Computed values

| Compound | Space group | Case | Method | Remark | Result | measured |
|---|---|---|---|---|---|---|
| In$_2$BAs$_3$(1 0 0) slab | Imm2 | film thickness 9.8 Å | RPBE | doubtful: it includes the strain energy of another functional's geometry | surface energy per unit area 0.16 J/m2 | - |
| Si$_3$CGe$_2$ | I-4m2 | Ge-site Sb, x_Sb = 10% | LDA | - | DOS within ~0.4 eV of E$_F$ 0.167 states/eV per atom | - |
| alpha-Fe | - | - | PBEsol | - | DOS within ~0.4 eV of E$_F$ 0.941 states/eV per atom; near-E$_F$ spin polarization 35.56 %; maximum spin magnetic moment on a single atom 2.101 Bohr magnetons | ordered moment = 2.2 μB (for Fe, polarized neutron diffraction) |
| YInAlN3 | P3m1 | neutral Al interstitial, 24-atom cell | PBE | - | maximum host-atom displacement Δr$_{max}$ 0.590 Å | - |
| Fe$_3$CoNi$_8$ | P2/m | neutral Fe-on-Ni antisite defect (site 2 of 5), cell size N$_{atoms}$ = 24 | LDA | - | mean radial shift ⟨Δr⟩ of the defect's first neighbours (negative if inward) 0.002 Å; maximum host-atom displacement Δr$_{max}$ 0.013 Å | - |
| rock-salt BaSe | Fm-3m | - | PBEsol+D3 | - | compression modulus 41 GPa | bulk modulus = 39.6 GPa (298 K, isothermal) |
| WGeSi | C2/m | (001) surface, 6.1 Å film | PET-MAD-S 1.6 (machine-learned potential) | - | surface energy per unit area 1.37 J/m2 | - |
| BeZn$_3$S$_3$Se | R3m | - | PBEsol | - | electron effective mass 0.18 m_e | - |
| CoTi(1 1 0) slab | Pm-3m | film thickness 6.2 Å | PBEsol | doubtful | surface energy per unit area 2.00 J/m2 | - |
| SrPtAs | P63/mmc | Ge substituting for As, 1 in 8 | PBE | - | substitution energy 0.50 eV | - |
| Ba$_2$NiWO$_6$ | Fm-3m | - | r2SCAN | - | volume 13.2 Å³ per atom | volume = 13.12 Å³/atom (diffraction) |
| Pb4TeSSe2 | P4mm | (110) surface, 9.2 Å film | HSE06 | - | calculated bandgap 0.99 eV | - |
| ordered Sc$_2$Se$_{0.5}$S$_{2.5}$ | - | sheet | r2SCAN | doubtful | valence band maximum below the vacuum level 6.80 eV | - |
| rock-salt HfC(0 0 1) slab | - | film thickness 9.3 Å | PBE | - | mean nearest-neighbor separation 2.273 Å; separation of the film's two opposite outermost atomic planes 6.977 Å; min. internuclear distance 2.229 Å | - |
| Al$_3$InGa$_2$As$_6$ | P1 | - | PET-OMat-S (machine-learned potential) | - | alloy formation enthalpy from the Imm2 parent compounds In$_2$GaAs$_3$ and Al$_2$GaAs$_3$ 4.916 meV per atom | - |
| TaMoN(1 0 0) slab | P4/nmm | film thickness 6.2 Å | PBE | - | surface energy per unit area 3.05 J/m2 | - |
| CdIn$_2$SnO$_6$ | P-3m1 | In-site Hg, x_Hg = 12.5% | rev-vdW-DF2 | doubtful | net μ$_{spin}$ per cell 1.063 Bohr magnetons; maximum spin magnetic moment on a single atom 0.135 Bohr magnetons | - |
| Ge$_2$SiC(11-20) slab | R3m | film thickness 7.1 Å | LDA | - | DOS within ~0.2 eV of E$_F$ 0.252 states/eV per atom | - |
| Si$_2$CO$_6$ | C2 | C-site Al, 1-in-4 replacement | PBEsol | doubtful | net μ$_{spin}$ per cell 0.926 Bohr magnetons | - |
| ordered ScCdIn$_{0.5}$Ga$_{0.5}$C$_2$ | I-42m | - | PBE | doubtful: the cell and its end members may not have kept one structure | alloy formation enthalpy from the P-4m2 parent compounds ScCdInC$_2$ and ScCdGaC$_2$ -2.703 meV per atom | - |
| Na3MnCAsO7 | P21/m | - | PBEsol | - | average distance from As to its 4 nearest neighbors 1.720 Å | - |
| Ba2CaMoO6 | I4/m | neutral Mo vacancy, 40-atom cell | B3LYP | doubtful | calculated widest DOS gap near the Fermi level E$_F$ 1.785 eV | - |
| orthorhombic LiMgN | - | neutral N-site vacancy, vs. pure elements, 24 atoms/cell | PBEsol | - | formation enthalpy 4.32 eV | - |
| MgAgN | Pnma | (010) surface, 5.4 Å film | vdW-DF-C09 | doubtful | work function 4.16 eV | - |